DFT results

compound	space group	system	method	remark	result	expt.
Ga2AlBN4	P-42m, no. 111	(001) plane strained biaxially by +2.25%	GGA-PBEsol	-	K0 206 GPa	-
InAlN2	R3m	-	PBEsol on HSE06 bands+SOC	-	direction-averaged μe at 300 K 1212 cm²/(V s); basal-plane electron mobility at 300 K 1131 cm²/(V s); μn (∥ c, T = 300 K) 1372 cm²/(V s); electron mobility μn (avg. in strained plane, T = 300 K) 1131 cm²/(V s); 300 K electron mobility, perpendicular to the plane of strain 1372 cm²/(V s); directionally averaged hole mobility at 300 K 48.77 cm²/(V s)	-
L1₂-ordered AgPt3	-	-	optB88-vdW	doubtful	ΔH_mix from the Fm-3m end members Pt and Ag 45.79 meV per atom	-
rutile tin dioxide	P4_2/mnm, no. 136	at a pressure of 1.5 GPa	GGA-PBEsol	-	lattice parameter a 4.758 angstrom; lattice constant c 3.212 angstrom; crystal density 6.883 g/cc; avg. NN distance rNN 2.060 angstrom; shortest O–neighbor distance in the first coordination shell 2.060 angstrom; longest O–X distance (X = first-shell neighbor) 2.069 angstrom	SnO2 (cassiterite, P42/mnm) at ambient pressure: a = 4.73, c = 3.18 Å; SnO2 (rutile, P42/mnm) at ambient pressure: density 6.85 g/cm³
ScGaAlN3	I4mm, no. 107	-	GGA-PBEsol	without LO-TO splitting	top zone-centre optical mode 712 1/cm	-
Hf2ZrTiN4	I-4m2, no. 119	-	GGA-PBEsol	-	single-crystal elastic constant C33 600.5 GPa; single-crystal elastic constant C44 132.4 GPa; VRH Poisson's ratio 0.246; longitudinal wave velocity of the polycrystalline aggregate 6.988 km s⁻¹; transverse acoustic velocity vT in polycrystalline form 4.057 km s⁻¹; Debye temperature ΘD from the average sound velocity 601.5 K	-
tin monosulfide	P4_2/mmc, no. 131	-	r²SCAN	-	crystal density 4.753 g/cc; avg. NN distance rNN 2.684 angstrom; lattice parameter a 3.663 angstrom; lattice constant c 7.850 angstrom; average Sn-site bond length (4 nearest neighbors) 2.684 angstrom	SnS (orthorhombic, Pnma): density 5.22 g/cm³ (298 K)
Hf2NbC2N	I4mm	-	GGA-PBEsol	-	single-crystal elastic constant C33 590.3 GPa; single-crystal elastic constant C44 165.6 GPa; VRH Poisson's ratio 0.217; longitudinal wave velocity of the polycrystalline aggregate 6.856 km s⁻¹; transverse acoustic velocity vT in polycrystalline form 4.120 km s⁻¹; Debye temperature ΘD from the average sound velocity 600.7 K	-
TiTaSi2	P4/mmm, no. 123	-	MACE-MPA-0 (machine-learned potential)	-	ΔEf -0.30 eV per atom	-
zinc-blende aluminum arsenide	-	under uniaxial strain of -3% in the [111] direction, other dimensions fixed	PET-OMat-S (machine-learned potential)	-	energy relative to the unstrained structure 9.163 meV per atom; uniaxial normal stress (compression negative) -4.228 GPa	-
PtRh	I4_1/amd, no. 141	-	GGA-PBEsol	-	calculated band gap 0.00 eV	-
NaAlSi	P4/nmm, no. 129	at a pressure of 4 GPa	PET-OMAD-S (machine-learned potential)	without LO-TO splitting	top zone-centre optical mode 419 1/cm	-
Ta3InC	Pm-3m, no. 221	-	LDA	-	K0 224 GPa	-
LaCu2	P6/mmm, no. 191	-	LDA	-	V/N 19.1 Å3/atom	volume 20.81 Å³/atom (diffraction)
ScInN2	P3m1	-	GGA-PBEsol	-	single-crystal elastic constant C33 158.8 GPa; single-crystal elastic constant C44 48.72 GPa; VRH Poisson's ratio 0.348; longitudinal wave velocity of the polycrystalline aggregate 6.188 km s⁻¹; transverse acoustic velocity vT in polycrystalline form 2.988 km s⁻¹; Debye temperature ΘD from the average sound velocity 407.7 K	-
WIr2Cu	P4/mmm, no. 123	constrained to the WIr2Al lattice	GGA-PBEsol	-	basal-plane resistivity due to electron-phonon scattering at 300 K 12.90 uOhm cm; c-axis ρe-ph at 300 K 18.86 uOhm cm; electron-phonon mass enhancement parameter λ 0.597; mean free path le of conduction electrons at 300 K 4.790 nm	-
β-lithium aluminide	Fd-3m, no. 227	-	r²SCAN	doubtful: the k-mesh, or the interpolation on it, may be too coarse	ρ(300 K) 39.2 uOhm cm	resistivity 10 μΩ cm (NaTl type, approximate value)
wurtzite ZnS	P63mc	-0.5% uniaxial strain along [0001]	GGA-PBEsol	-	transverse acoustic velocity vT in polycrystalline form 2.825 km s⁻¹; Debye temperature ΘD from the average sound velocity 352.1 K	unstrained ZnS (sphalerite, F-43m): transverse speed of sound 2.56 km/s; unstrained ZnS (zincblende, F-43m): Debye temperature 315 K
rock-salt NaBr	Fm-3m	-	PET-OMAD-S (machine-learned potential)	-	V/N 26.1 Å3/atom	volume 26.64 Å³/atom (diffraction)
stishovite (silica)	P4_2/mnm, no. 136	at a pressure of 4 GPa	TASK	-	electron effective mass m* 0.47 mₑ	SiO2 (amorphous): electron mass 0.5 m_e (film, tunnelling effective mass, thermally grown thin oxide, Fowler-Nordheim tunnelling)
zinc-blende gallium arsenide	F-43m, no. 216	uniaxial [110] strain of -1.2%	WC	-	calculated minimum direct band gap 0.330 eV	unstrained GaAs (F-43m): band gap 1.4 eV (300 K)
TaMo3N4	P-6m2	-	GGA-PBEsol	-	V/N 10.0 Å3/atom	-
MgCdTe2	P-4m2	-	GGA-PBEsol	-	crystal density 4.815 g/cc; avg. NN distance rNN 2.793 angstrom; mean nearest-neighbour (NN) distance of cadmium for a coordination number of 4 2.814 angstrom; mean nearest-neighbour (NN) distance of magnesium for a coordination number of 4 2.786 angstrom	-
HfSiC2	P-4m2, no. 115	uniaxial [100] strain of -1%	GGA-PBE	-	V/N 13.2 Å3/atom	-
NaCl-type sodium iodide	-	-	PBEsol+D3	-	hole effective mass (harmonic mean over directions) 0.699 mₑ	-
zinc-blende ZnSe	-	(110) plane strained biaxially by +1%	PBEsol on HSE06 bands+SOC	-	direction-averaged μe at 300 K 777.0 cm²/(V s); electron mobility μn (avg. in strained plane, T = 300 K) 780.4 cm²/(V s); 300 K electron mobility, perpendicular to the plane of strain 770.2 cm²/(V s); directionally averaged hole mobility at 300 K 89.93 cm²/(V s); in-plane averaged hole mobility μh (strained plane, T = 300 K) 60.02 cm²/(V s); mobility of holes along the normal to the strained plane at T = 300 K 149.7 cm²/(V s)	ZnSe (F-43m): hole mobility 28 cm²/(V s) (300 K, undoped); unstrained ZnSe (F-43m): electron mobility 540 cm²/(V s) (300 K, drift mobility, purest material)
zinc-blende SiGe	-	-	GGA-PBEsol	-	K0 81 GPa	-
LiO3Br	R3m, no. 160	-	r²SCAN	-	hole effective mass (harmonic mean over directions) 1.053 mₑ	-
KNa3I4	Pm-3m, no. 221	-	GGA-PBE	-	⟨ε∞⟩ 3.172; directionally averaged long-wavelength refractive index 1.781; birefringence (ne − no) 0.000	-
TaRuCo2	P4/mmm, no. 123	-	SevenNet-l3i5 (machine-learned potential)	-	modulus of rigidity (Hill average) 45.92 GPa; E_VRH 128.8 GPa; single-crystal elastic constant C11 316.5 GPa; single-crystal elastic constant C12 251.9 GPa; single-crystal elastic constant C13 166.8 GPa; single-crystal elastic constant C33 245.8 GPa	-
YRu3B2	P6/mmm, no. 191	-	GGA-PBEsol	-	V/N 12.9 Å3/atom	volume 13.13 Å³/atom (diffraction)
fluorite-type NbH2	Fm-3m	-	r²SCAN	-	average DOS within approximately ±0.2 eV of the Fermi level 0.315 states/eV per atom; Fermi-surface average of vF 5.590 10⁵ m/s	-